Simulation summary

## lithium gold bismuth chloride (LiAu2BiCl6) (R-3)
r²SCAN results
atomic volume: 24.5 Å3/atom

## Ti3Ir2NiZn3 (P-62m)
r²SCAN results
atomic volume: 14.4 Å3/atom

## InTiSeS (R3m)
r²SCAN-L results
atomic volume: 22.3 Å3/atom

## ordered In0.5Al0.5P (P3m1), -2.25% [0001] uniaxial strain
GFN1-xTB (tight binding) results
atomic volume: 23.5 Å3/atom

## intermetallic Zr5Al (Cmmm)
r²SCAN results
atomic volume: 21.8 Å3/atom

## CaRbSbI6 (P312)
MACE-MPA-0+D3(BJ) (machine-learned potential) results
atomic volume: 45.8 Å3/atom

## intermetallic CaCd4Zn2 (I4/mmm)
HISS results
atomic volume: 21.1 Å3/atom

## indium aluminum phosphide (InAl2P3) (P3m1), external pressure of 2 GPa
GFN1-xTB (tight binding) results
atomic volume: 22.5 Å3/atom

## intermetallic LaSn2 (Fd-3m)
r²SCAN results
atomic volume: 28.7 Å3/atom

## CsIO3 (Pmn21)
HSE06 results
atomic volume: 21.3 Å3/atom
experimental value: CsIO3 (R3m): volume = 20.37 Å³/atom (296 K, diffraction)

## intermetallic Zr2Zn2Sn (Cmmm)
vdW-DF3-opt1 results
atomic volume: 18.4 Å3/atom

## Al5N2AsSb2 (Cm)
r²SCAN results
atomic volume: 18.6 Å3/atom

## intermetallic TiCo2Al3 (P4/mmm)
PET-OMat-S (machine-learned potential) results
atomic volume: 13.1 Å3/atom

## intermetallic NiAl7 (C2/m)
r²SCAN results
atomic volume: 14.9 Å3/atom

## ordered CaS0.75Se0.25 (P4/mmm)
LDA results
atomic volume: 22.6 Å3/atom

## Lu2Ac2Te5S (Cm)
PBEsol results
atomic volume: 31.4 Å3/atom

## CdZn2BeSeTe3 (Pm), external pressure of 4 GPa
PBEsol results
atomic volume: 24.7 Å3/atom

## Al4NAs3 (Pmm2)
HSE06 results
atomic volume: 19.0 Å3/atom

## silver lithium lanthanum phosphide (AgLi2LaP2) (P-3m1)
HSE06 results
atomic volume: 18.1 Å3/atom

## intermetallic CaLaIr2 (Fm-3m)
optB88-vdW results
atomic volume: 21.5 Å3/atom

## zinc indate (R3m)
rVV10 results
atomic volume: 13.7 Å3/atom

## lithium chromium molybdenum oxide (Li3Cr2MoO6) (C2/m)
r²SCAN results
remark: doubtful
atomic volume: 9.0 Å3/atom

## MoPAs (Cmc21), under biaxial strain of -0.75% in the (001) plane
LDA results
atomic volume: 15.1 Å3/atom

## calcium iodide (R-3m)
PET-MAD-S 1.6+D3(BJ) (machine-learned potential) results
atomic volume: 40.1 Å3/atom